DFT results

DFT-PBEsol run on WC-type NNb, at p = 12 GPa finished: unit-cell edge length a = 2.895 Å, c = 2.824 Å, calculated density = 8.662 g/cm^3, average nearest-neighbor distance = 2.188 Å, shortest N–neighbor distance in the first coordination shell = 2.188 Å, distance from nitrogen to the furthest atom in its first coordination sphere = 2.188 Å; vs expt.: NNb (WC type, P-6m2) at ambient pressure: a = 2.95 Å (Nb-rich limit of homogeneity range); NNb (hexagonal) at ambient pressure: density = 8.4 g/cm³
DFT-PBE run on CoFe2Ni (P4/mmm, tetragonal), biaxially strained by +0.5% in the (001) plane finished: unit-cell edge length a = 2.906 Å, calculated density = 8.234 g/cm^3, average nearest-neighbor distance = 2.467 Å, shortest Co–neighbor distance in the first coordination shell = 2.465 Å, distance from cobalt to the furthest atom in its first coordination sphere = 2.906 Å, out-of-plane strain ε_⊥ for the (001) orientation = -0.838 %
r²SCAN+D3(BJ) run on NbWS4 (Cm), -3% uniaxial strain along [010] finished: unit-cell edge length a = 12.27 Å, lattice parameter b = 3.157 Å, c = 5.692 Å, calculated density = 6.185 g/cm^3, average nearest-neighbor distance = 2.411 Å, shortest S–neighbor distance in the first coordination shell = 2.403 Å
DFT-PBE run on MoRuSe2Te2 (P2/m, monoclinic), at p = 1 GPa finished: unit-cell edge length a = 5.533 Å, lattice parameter b = 3.632 Å, c = 6.453 Å, calculated density = 7.824 g/cm^3, average nearest-neighbor distance = 2.560 Å, shortest Te–neighbor distance in the first coordination shell = 2.610 Å
DFT-r2SCAN run on Ir3La (R-3m, rhombohedral), at p = 8 GPa finished: unit-cell edge length a = 5.324 Å, c = 26.30 Å, calculated density = 16.57 g/cm^3, average nearest-neighbor distance = 2.728 Å, shortest La–neighbor distance in the first coordination shell = 3.074 Å, distance from lanthanum to the furthest atom in its first coordination sphere = 3.682 Å; vs expt.: Ir3La (rhombohedral PuNi3 type, R-3m) at ambient pressure: a = 5.32, c = 26.34 Å (hexagonal setting, diffraction)
DFT-r2SCAN run on Hf2N4TiV (P4mm, tetragonal) finished: unit-cell edge length a = 3.097 Å, c = 8.778 Å, calculated density = 10.10 g/cm^3, average nearest-neighbor distance = 2.078 Å, shortest Hf–neighbor distance in the first coordination shell = 2.076 Å, distance from hafnium to the furthest atom in its first coordination sphere = 2.372 Å
DFT-PBE run on Ba2ZrTiO6 (Fm-3m), at 5 GPa finished: unit-cell edge length a = 8.155 Å, calculated density = 6.242 g/cm^3, average nearest-neighbor distance = 2.172 Å
DFT-PBEsol run on HfSe4Sn (P-4m2, tetragonal) finished: unit-cell edge length a = 4.553 Å, c = 7.036 Å, calculated density = 6.981 g/cm^3, average nearest-neighbor distance = 2.647 Å, shortest Hf–neighbor distance in the first coordination shell = 2.594 Å, distance from hafnium to the furthest atom in its first coordination sphere = 2.594 Å
PBE+U run on Cu2Mn3O8Te (R-3m, rhombohedral) finished: unit-cell edge length a = 6.153 Å, c = 15.61 Å
DFT-PBE run on monoclinic NbO4Y finished: unit-cell edge length a = 7.140 Å, lattice parameter b = 11.09 Å, c = 5.128 Å, calculated density = 5.410 g/cm^3, average nearest-neighbor distance = 1.960 Å, cell angle beta (conventional cell) = 132.0 °; vs expt.: a = 7.645, b = 10.999, c = 5.317 Å (structure refinement by Weitzel & Schröcke, on the paper's own axes), density = 5.57 g/cm³ (β-fergusonite, calculated from cell)
rev-vdW-DF2 run on ordered W0.5Mo0.5STe (P-6m2, hexagonal) finished: unit-cell edge length a = 3.344 Å, c = 13.20 Å, calculated density = 7.782 g/cm^3, average nearest-neighbor distance = 2.583 Å, shortest W–neighbor distance in the first coordination shell = 2.714 Å, distance from tungsten to the furthest atom in its first coordination sphere = 2.714 Å
rev-vdW-DF2 run on Ga3InN3Sb (P3m1, trigonal) finished: unit-cell edge length a = 3.202 Å, c = 14.39 Å, calculated density = 6.337 g/cm^3, average nearest-neighbor distance = 2.089 Å, shortest In–neighbor distance in the first coordination shell = 2.250 Å, distance from indium to the furthest atom in its first coordination sphere = 2.250 Å
DFT-PBEsol run on Al2COZr6 (C2/m, monoclinic) finished: unit-cell edge length a = 11.40 Å, lattice parameter b = 3.370 Å, c = 8.985 Å, calculated density = 6.056 g/cm^3, average nearest-neighbor distance = 2.390 Å, cell angle beta (conventional cell) = 90.47 °
DFT-PBEsol run on AlLi2NiO4 (C2/m, monoclinic), biaxially strained by -1.5% in the (001) plane finished: unit-cell edge length a = 9.475 Å, lattice parameter b = 2.800 Å, c = 4.892 Å, calculated density = 4.245 g/cm^3, average nearest-neighbor distance = 1.946 Å, shortest Ni–neighbor distance in the first coordination shell = 1.945 Å
PBE+U run on Co2F6Mn2O (Fd-3m, cubic) finished: unit-cell edge length a = 10.25 Å
DFT-PBEsol run on YScGaN3 (P3m1) finished: unit-cell edge length a = 3.233 Å, c = 7.690 Å, calculated density = 5.860 g/cm^3, average nearest-neighbor distance = 2.239 Å, shortest Ga–neighbor distance in the first coordination shell = 2.185 Å, distance from gallium to the furthest atom in its first coordination sphere = 2.214 Å
DFT (LDA) run on B2C2MnRh3 (P-6m2, hexagonal), uniaxial strain ε = -1.2% along [0001] finished: unit-cell edge length a = 3.181 Å, c = 8.475 Å, calculated density = 9.150 g/cm^3, average nearest-neighbor distance = 1.964 Å, shortest C–neighbor distance in the first coordination shell = 1.530 Å, distance from carbon to the furthest atom in its first coordination sphere = 1.530 Å
rev-vdW-DF2 run on ordered Sn0.5Ge0.5Se0.25Te0.75, 2D form finished: unit-cell edge length a = 4.299 Å, lattice parameter b = 4.514 Å, average nearest-neighbor distance = 2.791 Å, thickness t measured between outermost atomic centres = 8.844 Å, shortest Se–neighbor distance in the first coordination shell = 2.734 Å, distance from selenium to the furthest atom in its first coordination sphere = 2.887 Å
DFT-PBE run on RuIrCo (Imm2), -1.6% uniaxial strain along [001] finished: unit-cell edge length a = 2.678 Å, lattice parameter b = 3.722 Å, c = 7.767 Å, calculated density = 15.11 g/cm^3, average nearest-neighbor distance = 2.577 Å, shortest Co–neighbor distance in the first coordination shell = 2.591 Å
DFT-PBE run on ordered YRuGe0.5Si0.5 (Pmn21, orthorhombic), uniaxial strain ε = +1.5% along [100] finished: unit-cell edge length a = 4.429 Å, lattice parameter b = 7.022 Å, c = 7.144 Å, calculated density = 7.184 g/cm^3, average nearest-neighbor distance = 2.635 Å, shortest Ge–neighbor distance in the first coordination shell = 2.544 Å
DFT-PBE run on HfZrTi2O8 (C222) finished: unit-cell edge length a = 5.537 Å, lattice parameter b = 10.20 Å, c = 5.537 Å, calculated density = 5.238 g/cm^3, average nearest-neighbor distance = 1.998 Å
DFT-PBEsol run on Fe2Ga (Cmmm, orthorhombic) finished: unit-cell edge length a = 4.043 Å, lattice parameter b = 7.007 Å, c = 2.505 Å, calculated density = 8.489 g/cm^3, average nearest-neighbor distance = 2.389 Å
DFT-PBE run on AgMo (Cmmm, orthorhombic) finished: unit-cell edge length a = 3.374 Å, lattice parameter b = 4.123 Å, c = 4.724 Å, calculated density = 10.30 g/cm^3, average nearest-neighbor distance = 2.664 Å, shortest Mo–X distance (X any atom) = 2.664 Å
DFT-PBEsol run on O3S3W2 (Cmm2, orthorhombic) finished: unit-cell edge length a = 7.105 Å, lattice parameter b = 8.878 Å, c = 6.113 Å, calculated density = 4.409 g/cm^3, average nearest-neighbor distance = 1.973 Å
DFT-PBE run on Fe3Co3Ga2C (P4mm) finished: unit-cell edge length a = 3.769 Å, c = 7.146 Å, calculated density = 8.108 g/cm^3, average nearest-neighbor distance = 2.183 Å, shortest Co–neighbor distance in the first coordination shell = 1.885 Å, distance from cobalt to the furthest atom in its first coordination sphere = 1.886 Å
DFT-PBE run on FeMn3SiSm (P6/mmm, hexagonal) finished: unit-cell edge length a = 5.249 Å, c = 7.583 Å
DFT-PBE run on Fe4ScTa (P-3m1, trigonal) finished: unit-cell edge length a = 4.869 Å, c = 7.952 Å
DFT-r2SCAN run on TlGeI3 (R3m), +0.8% uniaxial strain along [0001] finished: unit-cell edge length a = 8.235 Å, c = 11.22 Å, calculated density = 4.973 g/cm^3, average nearest-neighbor distance = 2.889 Å, shortest Ge–neighbor distance in the first coordination shell = 2.748 Å, distance from germanium to the furthest atom in its first coordination sphere = 3.344 Å
DFT-PBEsol run on ordered MnSe0.5Te0.5 (C222, orthorhombic) finished: unit-cell edge length a = 5.795 Å, lattice parameter b = 5.971 Å, c = 5.927 Å, calculated density = 5.125 g/cm^3, average nearest-neighbor distance = 2.513 Å
DFT-PBEsol run on FeIn2S4 (Fd-3m, cubic), spin-unpolarized finished: unit-cell edge length a = 10.34 Å, calculated density = 4.975 g/cm^3, average nearest-neighbor distance = 2.280 Å; vs expt.: FeIn2S4 (indite, Fd-3m): density = 4.59 g/cm³; FeIn2S4 (spinel, Fd-3m): a = 10.598 Å
DFT-PBE run on TiW (Pm-3m, cubic), uniaxial strain ε = +2.4% along [111] finished: unit-cell edge length a = 3.186 Å, calculated density = 11.91 g/cm^3, average nearest-neighbor distance = 2.739 Å, shortest W–neighbor distance in the first coordination shell = 2.739 Å, distance from tungsten to the furthest atom in its first coordination sphere = 2.818 Å, strain averaged over the two transverse directions = -0.856 %
DFT-PBE run on Lu3Fe4Sn4 (Immm) finished: unit-cell edge length a = 4.497 Å, lattice parameter b = 7.044 Å, c = 13.93 Å